Ba2(ClO2)4·7H2O (C2/c): calculated and measured properties

Volume: calculated: r²SCAN+rVV10 10.91 Å³/atom | lab: 11.38 Å³/atom (150 K, diffraction)